Simulation summary

compound & symmetry & method & modulus of rigidity [GPa] & Young's modulus [GPa] & experiment \\
\hline
Ni5ZnGa2 & Cmmm, #65 & r²SCAN & 86 & 224 & - \\
BaAg2Al3 & P6/mmm, #191 & r²SCAN & 41 & 103 & - \\
CaRu4Bi12 & Im-3, #204 & r²SCAN & 29 & 78 & - \\
ZrMn4Al8 & I4/mmm, #139 & r²SCAN & 82 & 197 & - \\
LaRuSb2 & P4/nmm & r²SCAN+rVV10 & 48 & 120 & - \\
Y2PbS & I41/amd, #141 & r²SCAN & 41 & 103 & - \\
CsI4 & P21/c, #14 & r²SCAN+rVV10 & 5 & 14 & - \\
Hf2Rh3In2 & R-3m & r²SCAN & 59 & 155 & - \\
InSbSe & Pbam, #55 & r²SCAN & 10 & 26 & - \\
spinel ZnFe2O4 & Fd-3m & r²SCAN & 71 & 188 & shear modulus = 62.5 GPa (single crystal, Hill average of ultrasonic elastic constants of Watanabe et al.) \\
Ag2SiTeS2 & Imm2 & r²SCAN+rVV10 & 13 & 37 & - \\
Sn15VTe16 & Im-3m, #229 & r²SCAN+rVV10 & 31 & 77 & - \\
Zr2CuSb3 & P-4m2, #115 & r²SCAN & 48 & 124 & - \\
Ti2Si3 & Pmmn, #59 & r²SCAN & 106 & 254 & - \\
UTc2Ni & P4/mmm & r²SCAN & 86 & 229 & - \\
PtVO4 & I41md, #109 & r²SCAN+U & 107 & 283 & - \\
ErFeIr & Imma, #74 & r²SCAN & 67 & 175 & - \\
V5Si3 & I4/mcm, #140 & r²SCAN & 130 & 324 & shear modulus = 101 GPa, Young's modulus = 257 GPa (D8m) \\
triclinic Ag2Mo2O7 & - & r²SCAN & 23 & 60 & - \\
PtZn2Ga & P63/mmc, #194 & r²SCAN & 48 & 128 & - \\
W2O3(PO4)2 & P21/m & r²SCAN & 47 & 113 & - \\
CrPt2 & I4/mmm, #139 & r²SCAN & 109 & 281 & - \\
Sr8PbY3Cu8Nb4O32 & Immm, #71 & r²SCAN & 75 & 190 & - \\
Ni11Ge2Se4 & P-4m2 & r²SCAN+rVV10 & 43 & 110 & - \\